Computed values

Task: estimate the PET-OMAD-S (machine-learned potential) result for GaAlNAs (#156).
Answer: atomic volume 17 Å³ per atom

Q: What does SCAN give for simple cubic elemental antimony?
A: The atomic volume is 29 Å³ per atom.
In experiments on it, the volume is 31.55 Å³/atom (diffraction).

Q: What does PBE+D3(BJ) give for Tl$_{2}$Ga$_{2}$Se$_{3}$Te (#156)?
A: The Hill shear modulus is 16.00 GPa, the VRH Young's modulus is 40.45 GPa, the elastic modulus C$_{11}$ is 62.61 GPa, the elastic modulus C$_{12}$ is 20.33 GPa, the elastic modulus C$_{13}$ is 16.02 GPa and the elastic modulus C$_{33}$ is 36.83 GPa.

Q: What does TPSS give for Tl$_{3}$AsO$_{3}$ (#160)?
A: The E$_{f}$ is -0.8 eV atom⁻¹.

Task: estimate the vdW-DF result for rhombohedral perovskite lanthanum aluminium oxide (+1% [0001] uniaxial strain).
Answer: elastic strain energy 1.187 meV per atom and longitudinal stress in uniaxial tension (+) or compression (−) 3.276 GPa

Task: estimate the DFT (PBEsol) result for Pb2GeSe3 (P-3m1) (+2.4% shear strain between [0001] and [1-100]).
Answer: elastic strain energy 2.457 meV per atom and τ 1.249 GPa

Q: What does PET-OMat-S (machine-learned potential) give for CrCoO3 (R3c) (remark: not the ground state; without LO-TO splitting)?
A: The highest-frequency Γ mode without LO–TO splitting is 624 1/cm.

Q: What does PBE+U give for Ca$_{4}$Cr$_{2}$O$_{7}$ (calcium chromium oxide) (#64)?
A: The lattice parameter a is 12.59 Å, the unit-cell parameter b is 5.379 Å and the lattice parameter c is 9.951 Å.